| crystal | space group | system | experimental value | theory | remark | result |
|---|---|---|---|---|---|---|
| tetragonal Mo₃Sn | P4/mmm | - | - | r²SCAN | - | resistivity times mean free path, ρλ (in the basal plane) 7.625 10⁻¹⁶ Ω m²; resistivity times mean free path, ρλ (along c) 7.330 10⁻¹⁶ Ω m² |
| trigonal BeCd₅Se₂Te₄ | P3m1 | - | - | LC-ωPBE | - | theoretical band gap 5.50 eV |
| TiNi2Si | Fm-3m | - | - | optB88-vdW | - | volume 12.2 Å³/atom |
| BaZnBiBr | R-3m | - | - | PET-OMAD-S (machine-learned potential) | - | formation energy -1.04 eV/atom |
| BaIrNiCu | R3m | +1.6% biaxial strain in the (0001) plane, other dimensions held | - | PBEsol | - | lowest optical phonon at the zone centre (negative if imaginary) 45.12 cm⁻¹ |
| trigonal Ta₂Ti₄C₃N₃ | P3m1 | - | - | HSE06 | - | volume 10.1 Å³/atom |
| Li2Ba2SbBi | P-6m2 | - | - | PBEsol | - | elastic constant C13 20.08 GPa; elastic constant C33 42.51 GPa; elastic constant C44 26.90 GPa; Poisson's ratio (Hill average) 0.195; longitudinal speed of sound in a polycrystal 3.417 km/s; transverse speed of sound in a polycrystal 2.103 km/s |
| monoclinic WHfVO₆ | P2 | - | - | MACE-MPA-0 (machine-learned potential) | doubtful: it relaxed to a cell whose proportions differ from the given one's by over 8% | shear modulus (Hill average) 10.55 GPa; Young's modulus (Hill average) 26.07 GPa; Poisson's ratio (Hill average) 0.236; longitudinal speed of sound in a polycrystal 2.730 km/s; transverse speed of sound in a polycrystal 1.606 km/s; elastic Debye temperature 186.4 K |
| orthorhombic indium monosulfide | Pnnm | - | electron mobility 50 cm²/(V s) (single crystal, 295 K, Hall mobility, Hall effect) | PBEsol on HSE06 bands + spin-orbit coupling | - | electron mobility at 300 K (mean over directions) 189.6 cm²/(V s); hole mobility at 300 K (mean over directions) 138.3 cm²/(V s) |
| cubic RbSrMg₄ | F4̄3m | - | - | HSE06 | doubtful | density of states within about 0.2 eV of the Fermi level 0.787 states/eV per atom |
| Cs4Mg2Cd2As3P | Fmm2 | - | - | PBEsol | - | lattice constant a 9.108 Å; lattice constant b 9.110 Å; lattice constant c 17.23 Å; density 4.928 g/cm³; mean distance to the nearest neighbour 2.989 Å |
| orthorhombic Mg₄Bi₆O₁₃ | Amm2 | - | - | PBEsol | - | lowest optical phonon at the zone centre (negative if imaginary) 29.88 cm⁻¹; mean electronic relative permittivity 5.472; long-wavelength refractive index (mean over directions) 2.339 |
| rhombohedral In₃Te₄ | R3̄m | -1.5% uniaxial strain along [1-100] | - | rVV10 | - | volume 32.3 Å³/atom |
| CsAlC2O6 | R-3 | - | - | PBEsol | - | bulk modulus 63 GPa |
| rhombohedral ZnB₂SiO₆ | R3̄ | - | - | vdW-DF2 | doubtful: it includes the strain energy of another functional's geometry | formation energy -2.41 eV/atom |
| orthorhombic W₂TiMoSe₈ | Pmm2 | +0.75% shear strain between [010] and [100] | - | r2SCAN+rVV10 | - | mean distance to the nearest neighbour 2.530 Å; shortest distance from Ti to its first shell of neighbours 2.519 Å; longest distance from Ti to its first shell of neighbours 2.609 Å |